B2 C1 Ir2 Pa1 (I4/mmm) by DFT (r2SCAN) → volume 12.5 Å³/atom
Ca2 O8 Sr1 V2 (R-3) by DFT (r2SCAN) → volume 13.1 Å³/atom
Os1 Si3 Th1 (I4mm) by DFT (r2SCAN) → volume 17.9 Å³/atom
Ba1 Lu1 Sc1 Te4 (Pnma) by r2SCAN+rVV10 → volume 32.9 Å³/atom
ThOI2 (Cmcm) by r2SCAN+rVV10 → volume 33.6 Å³/atom
P2 Pd2 Ra1 (P4/mmm) by DFT (r2SCAN) → volume 21.9 Å³/atom
Ba2 H6 Os1 (Fm-3m) by DFT (r2SCAN) → volume 14.5 Å³/atom
Nb3 Si3 V2 (Cmcm), without spin polarization by DFT (r2SCAN) → volume 14.7 Å³/atom
TmOF (R-3m) by DFT (r2SCAN) → volume 12.4 Å³/atom
As9 Ga8 Zn1 (I-4m2) by DFT (r2SCAN) → volume 22.6 Å³/atom
As2 Au3 K3 (P-3m1) by r2SCAN+rVV10 → volume 34.6 Å³/atom
Lu1 Mg3 (P4/nmm) by DFT (r2SCAN) → volume 24.1 Å³/atom
PtP2 (Pnnm) by DFT (r2SCAN) → volume 16.1 Å³/atom; vs measured: PtP2 (Pa-3): volume = 15.40 Å³/atom (diffraction)
Al1 Be1 C2 Sc1 (P3m1) by DFT (r2SCAN) → volume 10.3 Å³/atom
B1 F1 Y1 (P-3m1) by r2SCAN+rVV10 → volume 13.7 Å³/atom
half-Heusler TiPtSn (F-43m) by r2SCAN+rVV10 → volume 19.6 Å³/atom; vs measured: volume = 19.48 Å³/atom (diffraction)